| Crystal | Space group | Case | experimental value | Theory | V/N [A^3/atom] |
|---|---|---|---|---|---|
| ZnBeCu₄Ge₂Se₆Te₂ | #6 | +1.6% biaxial strain in the (001) plane | - | BEEF-vdW | 24.2 |
| C2H8ClNOPb | P-1 | - | - | rVV10 | 12.5 |
| Co₃ReHf₂ | #194 | - | - | DFT (r2SCAN) | 14.1 |
| NaKRbAs | #186 | - | - | DFT (r2SCAN) | 34.1 |
| W₂ZnLa₂Pb₂O₁₂ | #148 | - | - | hybrid DFT (HSE06) | 13.2 |
| Bi₂VZr₃Sc₃ | #189 | - | - | hybrid DFT (HSE06) | 22.7 |
| Ni6CuAgGa4 | I4/mmm | - | - | BEEF-vdW | 12.8 |
| CdCu₄Ti | #216 | - | - | DFT (PBEsol) | 13.3 |
| TlLi₂AsI₆ | #148 | - | - | hybrid DFT (HSE06) | 38.3 |
| Pt₂Mo | #71 | +1% biaxial strain in the (010) plane | unstrained Pt2Mo (Immm): volume = 14.77 Å³/atom (diffraction) | DFT (r2SCAN) | 15.3 |
| AlPt2Cu5 | C2/m | - | - | PET-OMat-S (machine-learned potential) | 13.2 |
| GaZnAgSe₃ | #8 | - | - | DFT (r2SCAN) | 24.2 |